PBE0@PBE gives a freestanding sheet of Al2TeSe a computed electronic band gap of 2.9 eV.

Measurements on bulk Mn (phase not stated) find a band gap of 0 eV (a metal, no gap). RPBE predicts that a (111)-oriented surface of elemental manganese (Mn) (Fm-3m) (18.2 Å slab) (remark: doubtful) has a computed electronic band gap of 0.0 eV.

HSE06@PBE predicts that a (11-20)-oriented surface of CaBe2As2 (P-3m1) (7.7 Å slab) has a computed electronic band gap of 2.1 eV.

PBE+D3(BJ) gives Sb8SeS11 (Pm) a computed electronic band gap of 1.1 eV.

PBEsol predicts that a (010)-oriented surface of MgCoF4 (Cmmm) (6.6 Å slab) (remark: doubtful) has a computed electronic band gap of 0.3 eV.

In the lab, bulk LiGaS2 (orthorhombic Pna21) shows a band gap of 4.15 eV (single crystal, optical absorption). PBE0@PBE gives the (100) surface of LiGaS2 (Pna21) (6.5 Å film) a computed electronic band gap of 4.3 eV.

PBEsol gives a (11-20)-oriented surface of SrPtZnGa (R3m) (4.4 Å slab) a computed electronic band gap of 0.0 eV.

LDA gives InGa3AlBP6 (P1) a computed electronic band gap of 1.1 eV.